We ran GGA-PBEsol on half-Heusler LiAlSi ((110) biaxial strain, ε = +1%) (remark: without LO-TO splitting) and found that its ω_max(Γ) is 369 cm⁻¹.

When O3-NaRhO₂ (No. 166) is calculated with GGA-PBEsol (remark: without LO-TO splitting), the ω_max(Γ) is 517 cm⁻¹.

We ran PET-OMAD-S (machine-learned potential) on Nb2TaC3 (P-3m1) (remark: without LO-TO splitting) and found that its ω_max(Γ) is 666 cm⁻¹.

We ran SevenNet-l3i5 (machine-learned potential) on B1 tantalum carbide ((001) biaxial strain, ε = +1%) (remark: without LO-TO splitting) and found that its ω_max(Γ) is 512 cm⁻¹.

When rock-salt strontium sulfide is calculated with GGA-PBEsol (remark: without LO-TO splitting), the ω_max(Γ) is 185 cm⁻¹. As measured, SrS (Fm-3m) has a zone-centre TO phonon of 185 cm⁻¹.

When xenotime yttrium phosphate (No. 141) is calculated with PET-OMAD-S (machine-learned potential) (remark: without LO-TO splitting), the ω_max(Γ) is 1028 cm⁻¹. As measured, it has a highest zone-centre phonon of 1058 cm⁻¹ (Raman).

When Ga₃PSb₂ (No. 44) is calculated with GGA-PBEsol (remark: without LO-TO splitting), the ω_max(Γ) is 346 cm⁻¹.

We ran LDA on BeTaSi (No. 194) (remark: without LO-TO splitting) and found that its ω_max(Γ) is 734 cm⁻¹.